Simulation summary

MACE-MPA-0 (machine-learned potential) gives O4SnW (P4/mmm) a wavenumber of the lowest-lying optical phonon at the Brillouin zone centre (negative if imaginary) of -112.1 cm-1.
DFT (PBE) gives Sb7Sn (R3m) (under uniaxial strain of +1% in the [11-20] direction, other dimensions fixed) a DOS within ~0.2 eV of E_F of 0.343 states/eV per atom, an energy difference ΔE with respect to the unstrained lattice of 0.711 meV per atom and a stress along the uniaxial loading direction (positive for tension) of 0.689 GPa.
DFT (PBE) gives BiO3Ru (R3c) a DOS within ~0.2 eV of E_F of 0.697 states/eV per atom.
DFT (PBEsol) predicts that Cr2MoN4Nb (P3m1) (+1.5% equibiaxial strain in (0001), other strain components zero) has a DOS within ~0.2 eV of E_F of 0.521 states/eV per atom, an energy difference ΔE with respect to the unstrained lattice of 9.793 meV per atom and an average in-plane stress (tensile positive) of 11.37 GPa.
r2SCAN meta-GGA predicts that TlBiTe2 (thallium bismuth telluride) (R-3m) has an average volume per atom of 35.7 A^3/atom.
DFT (PBE) gives chalcopyrite copper indium diselenide (I-42d) an average volume per atom of 25.4 A^3/atom. Measurements on it find a volume of 24.30 Å³/atom (293 K, diffraction).
TPSS predicts that S2SnTa (P63/mmc) has a DOS within ~0.2 eV of E_F of 0.344 states/eV per atom.
DFT (PBE) predicts that AlIn2P3 (P-3m1) (P3m1 configuration, 33% heteroatomic pairs) has an average volume per atom of 19.5 A^3/atom.